First-principles data

BEEF-vdW gives HgAg₂SiSSe₃ (Cm) a Debye temperature Θ_D from the average sound velocity of 150.0 K.
WC gives Ag₃Si (Cmmm) (remark: doubtful) a mean magnitude of the group velocity on the Fermi surface of 9.178 10⁵ m/s.
LAK predicts that AlLa₃C (Pm3̄m) has a cell volume per atom of 29.4 Å3/atom.
DFT (PBEsol) predicts that Ba₂PoTe (P4/mmm) has a highest Gamma-point phonon wavenumber of the calculated cell of 97.22 1/cm and an E_mix (ref. BaPo and BaTe, both Fm3̄m) of 4.097 meV atom⁻¹.
PET-OMAD-S (machine-learned potential) predicts that InMgRbBr₆ (P312) has a bulk modulus B_0 of 15 GPa.
PET-MAD-S 1.6 (machine-learned potential) gives ordered Ba₀.₅Sr₀.₅CuSF (P4mm) (+3.6% shear strain between [110] and [001]) a strain energy per atom of 2.608 meV atom⁻¹ and a shear component of the stress tensor of 1.330 GPa.
M06-SX gives Ga₂MgSe₄ (R3̄m) a calculated energy band gap of 1.65 eV. When Ga2MgSe4 (R-3m) is measured, the band gap is 2.2 eV (290 K, optical absorption).
r2SCAN meta-GGA predicts that cubic SnNb₃ (-2% uniaxial strain along [111]) has a lattice constant a of 5.302 Å, a D_calc of 8.858 g/cm³, an average nearest-neighbor distance of 2.729 Å, a shortest Nb nearest-neighbour distance of 2.653 Å, a distance from niobium to the furthest atom in its first coordination sphere of 3.354 Å and a mean lateral strain ε_lat of 0.940 %. When SnNb3 (A15, Pm-3n) is measured, a = 5.295 Å (single crystal, as-grown). When unstrained SnNb3 (Pm-3n) is measured, the density is 8.92 g/cm³.
MACE-MPA-0+D3(BJ) (machine-learned potential) gives CdZnCsBO₃Cl₂ (R3) a bulk modulus B_0 of 32 GPa.
HSEsol predicts that NbAgNi4 (F-43m) has a polycrystalline Poisson's ratio ν (Hill average) of 0.324, a longitudinal wave velocity of the polycrystalline aggregate of 5.934 km s⁻¹, a polycrystalline shear wave velocity of 3.030 km s⁻¹ and a Debye temperature Θ_D from the average sound velocity of 441.1 K.
HSE06 hybrid DFT gives RbNCO (R3m) a calculated energy band gap of 5.63 eV.
MACE-MPA-0 (machine-learned potential) predicts that ZnNiSrGe₂ (I4mm) has a Hill-averaged shear modulus G_H of 34.79 GPa, an aggregate Young's modulus Y (VRH) of 89.20 GPa, an elastic stiffness coefficient c11 of 118.8 GPa, an elastic stiffness coefficient c12 of 33.05 GPa, an elastic stiffness coefficient c13 of 49.36 GPa and an elastic stiffness coefficient c33 of 113.3 GPa.
DFT (PBEsol) predicts that NiZnH₃ (Pm3̄m) has an enthalpy of formation of 0.15 eV/atom.
EAM (force field) predicts that Al₄Pt₃Co (R3) has a lowest zone-center optical phonon frequency (negative if imaginary) of 52.87 1/cm.
GFN1-xTB (tight binding) gives PbTe (P63/mmc) (-1.2% biaxial strain in the (11-20) plane) a strain energy per atom of 2.268 meV atom⁻¹ and a mean biaxial stress (tension positive) of -1.064 GPa.
MACE-MPA-0 (machine-learned potential) predicts that PdSrP (I4₁md) (-1% uniaxial strain along [100]) has a strain energy per atom of 0.551 meV atom⁻¹ and a uniaxial normal stress (compression negative) of -0.795 GPa.
SCAN predicts that SnCoMn₂ (F4̄3m) (-2% biaxial strain in the (111) plane) (remark: doubtful: the run may have ended in a false, metastable or unconverged electronic or spin state) has a net magnetic moment μ of 2.23 μB/atom. As measured, unstrained SnCoMn2 (F-43m) has a saturation moment per atom of 0.745 μB (polycrystal, 5 K, SQUID).
DFT-LDA gives NbRuRhPt (Pmmm) a cell volume per atom of 14.2 Å3/atom.
r2SCAN meta-GGA predicts that AuKRbAs (Ama2) (remark: without LO-TO splitting) has a highest-frequency Γ mode without LO–TO splitting of 207 1/cm.
r2SCAN+D4 predicts that AgSbO₂ (C2/c) has a static ε_r of 15.9.
r2SCAN meta-GGA gives Cu₃PtRh₂ (Amm2) (+4.5% shear strain between [100] and [010]) a DOS within ~0.2 eV of E_F of 1.076 states/eV per atom, a strain energy per atom of 8.179 meV atom⁻¹ and a shear component of the stress tensor of 4.520 GPa.
SevenNet-0 (machine-learned potential) predicts that GaLiSSe (I2₁2₁2₁) (-3% biaxial strain in the (010) plane) has a strain energy per atom of 6.992 meV atom⁻¹ and a mean biaxial stress (tension positive) of -1.736 GPa.
r2SCAN meta-GGA predicts that Mg2HgN2 (C2/m) has an enthalpy of formation of -0.33 eV/atom.
DFT (PBEsol) predicts that W₂TiN₃ (Cm) has an enthalpy of formation of -0.96 eV/atom.